Computed values

SiO2 (Ia-3d) by PBEsol -> theoretical band gap E_g 5.71 eV; vs lab value: SiO2 (phase not stated): band gap 9.0 eV (300 K)
KCuS (Cmcm) by r²SCAN+rVV10 -> theoretical band gap E_g 1.69 eV
PbSrS2 (P4/mmm) by r²SCAN+rVV10 -> theoretical band gap E_g 1.13 eV
marcasite-type FeSe2 (Pnnm) by HSE06 -> theoretical band gap E_g 1.59 eV; vs lab value: band gap 0.9 eV
GaAl3N4 (R3m) by HSE06 -> theoretical band gap E_g 4.17 eV; vs lab value: Al0.75Ga0.25N (alloy, wurtzite, P63mc): band gap 5.25 eV (film, 300 K, deep-UV photoluminescence)
Re2BaO8 (P31m) by HSE06 -> theoretical band gap E_g 5.65 eV
Ti12La14O45 (P-3) by r²SCANh -> theoretical band gap E_g 3.91 eV
CuZnVO4 (Imma) by r²SCAN+U -> theoretical band gap E_g 0.64 eV
SiNF7 (R3m) by HSE06 -> theoretical band gap E_g 8.75 eV
Ba2Ge4Te3Se7 (R32) by r²SCAN+rVV10 -> theoretical band gap E_g 0.54 eV
Sr8As5Br (I-4) by r²SCAN+rVV10 -> theoretical band gap E_g 1.68 eV
AlInAg2Se4 (I-4) by DD-RSH-CAM with spin-orbit coupling -> theoretical band gap E_g 2.02 eV
CoAl(BO3)2 (R32) by DD-r²SCANH -> theoretical band gap E_g 4.90 eV
CoCrWO6 (P312) by HSE06 -> theoretical band gap E_g 2.16 eV
ZnHg2LaBa2 (P4/mmm) by r²SCAN -> theoretical band gap E_g 0.00 eV
Ga2AgAsS2 (Cmc2_1) by r²SCAN -> theoretical band gap E_g 0.95 eV